We ran DFT-PBEsol on LaZnSn2 (P21/m) (on the lattice of LaZnGe2) and found that its mean NN distance is 2.583 Å and its d_avg (Sn site to first-shell neighbours) is 2.576 Å.
We ran PET-OMAD-S (machine-learned potential) on Pb₃Si₆C (Imm2) and found that its volume is 22.7 Å³/atom.
We ran DFT-r2SCAN on Ni₄HfS₄ (I-42m) and found that its calculated Eg is 0.00 eV.
We ran AM05 on FeZnPb2O6 (R3) and found that its total magnetic moment per atom is 0.41 μ_B/atom.
We ran r²SCAN+D3(BJ) on PbGaAlBr₆ (R3) (-0.5% uniaxial strain along [11-20]) and found that its volume is 33.4 Å³/atom.
We ran TM on MnGdSi (P4/nmm) (+1% biaxial strain in the (100) plane) (remark: doubtful) and found that its density of states within about 0.2 eV of the Fermi energy is 0.792 states/eV per atom, its spin polarisation in the vicinity of the Fermi level is 36.90 % and its maximum spin magnetic moment on a single atom is 6.903 μ_B.
When SnNb₁₅ (Pm-3m) is calculated with MACE-MPA-0 (machine-learned potential), the ΔHf is -0.04 eV atom⁻¹.
When Ge₃Si₂C (Cm) (at 3 GPa) is calculated with DFT-PBEsol, the density of states within about 0.2 eV of the Fermi energy is 0.102 states/eV per atom.
We ran PBEsol+DMFT on AlIr₂Nb (Fm-3m) and found that its maximum long-time d-shell magnetic moment in the paramagnetic phase is 0.177 μ_B, its maximum equal-time d-shell moment is 1.672 μ_B and its quasiparticle mass enhancement is 1.045.
When GaB2NP2 (P3m1) is calculated with MS2, the calculated direct gap Eg,dir is 1.416 eV.
When C6H4S4 (P-1) (at 1 GPa) is calculated with r²SCAN+D3(BJ), the unit cell dimension a is 7.577 Å, the lattice parameter b is 8.202 Å, the lattice parameter c is 12.43 Å, the mass density is 1.835 g/cm³, the mean NN distance is 1.306 Å and the smallest first-neighbour distance of carbon is 1.078 Å. As measured, C6H4S4 (P-1) has a = 8.31, b = 12.78, c = 7.958 Å (100 K, X-ray diffraction, on the paper's own axes).
When CaBaNH (P6₃mc) is calculated with DD-RSH-CAM, the calculated Eg is 2.98 eV.
When MnB2GeO6 (R-3) (spins alternating (10-10) planes) is calculated with HISS, the calculated Eg is 6.47 eV.
When TlSrO₆I (P312) (-1% uniaxial strain along [1-100]) is calculated with SOGGA11, the volume is 16.7 Å³/atom.
When ordered La₄PTe₂Se₀.₅S₀.₅ (C2/m) is calculated with PET-OMat-S (machine-learned potential), the volume is 30.5 Å³/atom.
When Ti2Zr2O (P4/mmm) (on the lattice of Hf2Zr2O) is calculated with DFT-r2SCAN, the mean NN distance is 2.433 Å and the d_avg (Ti site to first-shell neighbours) is 3.055 Å.
When CdB2O4 (I4/m) (on the lattice of MgB2O4) is calculated with DFT-HSE06, the electron effective mass is 0.58 m_e.
We ran DFT-r2SCAN on NbTaVN₃ (P3m1) and found that its density of states within about 0.2 eV of the Fermi energy is 0.578 states/eV per atom.
When stannite SnCdCu₂Te₄ (+1.2% biaxial strain in the (110) plane) is calculated with DFT-r2SCAN, the volume is 30.7 Å³/atom.
We ran optB86b-vdW on PtHf₃ (Cmcm) and found that its calculated Eg is 0.00 eV.
When MnFeCo3Ni3 (Cmmm) is calculated with DFT-PBEsol, the ΔHf is -0.01 eV atom⁻¹.
We ran SevenNet-0 (machine-learned potential) on Ga₇P₅Sb₂ (R3m) (remark: without LO-TO splitting) and found that its highest phonon wavenumber at q = 0 (without LO–TO splitting) is 340 cm^-1.
We ran DFT-r2SCAN on ZnFe₈Nb₃ (P3m1) (remark: not the ground state) and found that its total magnetic moment per atom is 1.15 μ_B/atom.
We ran r²SCAN+D3(BJ) on C2N2S2Se (Pnma) (+1.2% biaxial strain in the (001) plane) and found that its volume is 19.4 Å³/atom. Experiment gives unstrained C2N2S2Se (Pnma) a volume of 20.39 Å³/atom (diffraction).